At the r2SCAN level, a two-dimensional crystal of tungsten(IV) telluride (WTe2) (under an in-plane biaxial strain of +3%) shows an electron affinity (EA) of 4.16 eV. At the r²SCAN+D3(BJ) level, mercury monobromide (HgBr) (No. 139) (uniaxial strain ε = -0.8% along [100]) shows an average volume per atom of 30.4 Å^3/atom. In the lab, unstrained HgBr (I4/mmm) shows a volume of 30.00 Å³/atom (diffraction). At the MACE-MPA-0 (machine-learned potential) level, tetragonal tungsten monoboride ((001)-plane biaxial strain: -1.6%) shows an average volume per atom of 10.3 Å^3/atom. When unstrained WB (I41/amd) is measured, the volume is 10.27 Å³/atom (diffraction). According to PET-OMAD-S (machine-learned potential), titanium(IV) oxide(B) has an average volume per atom of 11.8 Å^3/atom. When TiO2 (P42/mnm) is measured, the volume is 10.41 Å³/atom (diffraction).